Task: estimate the GFN1-xTB (tight binding) result for Ge₄Si₃C (Pm) (remark: doubtful: it relaxed to a cell whose proportions differ from the given one's by over 8%).
Answer: volume per atom 20 Å3/atom

Q: What does MACE-MPA-0 (machine-learned potential) give for barium manganese zinc fluoride (BaMnZnF₆) (P312)?
A: The volume per atom is 17 Å3/atom.

Task: estimate the HSE06 result for InB₃P₄ (Cm).
Answer: volume per atom 15 Å3/atom

Task: estimate the r2SCAN result for MgAu₂ZnGa intermetallic (P3m1).
Answer: volume per atom 18 Å3/atom

Measurements on Ru (P63/mmc) find a volume of 13.55 Å³/atom (diffraction).
Q: What does r2SCAN-L give for hcp Ru?
A: The volume per atom is 14 Å3/atom.

In experiments on ZrO2 (P42/nmc), the volume is 11.16 Å³/atom (diffraction).
Task: estimate the SevenNet-0 (machine-learned potential) result for ZrO2 (P42/nmc).
Answer: volume per atom 12 Å3/atom

Task: estimate the r2SCAN+SOC result for Y₂Ag₂TeSSe₂ (Cm).
Answer: volume per atom 25 Å3/atom

Experiment gives CaAg2 (Imma) a volume of 23.05 Å³/atom (diffraction).
Task: estimate the MACE-MPA-0 (machine-learned potential) result for CaAg₂ intermetallic (Imma).
Answer: volume per atom 24 Å3/atom